First-principles data

W2MoTe2SSe3, two-dimensional (2D) nanosheet | PBE (remark: doubtful) | ionization potential (IP) 4.95 eV
Ti2ReB2 (space group P4/mbm) | PBEsol | density of states within about 0.4 eV of the Fermi energy 0.295 states/eV per atom
CdZnO2(11-20) surface (space group P3m1), 10.1 Å slab | PBEsol | ionization potential (IP) 5.77 eV
MgZnSSe (space group P3m1), V_{S}^{0}, 36 atoms per supercell, pure elements as reference | PBE | ΔE_f 3.62 eV
Li3NbS4 (space group P-43m) | HSE06@PBE | theoretical VBM–CBM gap 4.07 eV
Sr2ScRuO6 (space group R-3) | HSE03 | largest single-site spin moment (m_max) 2.158 μB; vs experiment: Sr2ScRuO6 (P21/c): ordered moment 1.97 μB (for Ru, 3 K, neutron powder diffraction)
InGa2Al2As5(11-20) surface (space group R3m), 6.1 Å slab | PET-MAD-S 1.6 (machine-learned potential) | surface energy σ 0.74 J/m2
Sn3Pb3Ge6Si8 (space group Pm) | PET-MAD-S 1.6 (machine-learned potential) | formation energy per atom 0.21 eV/atom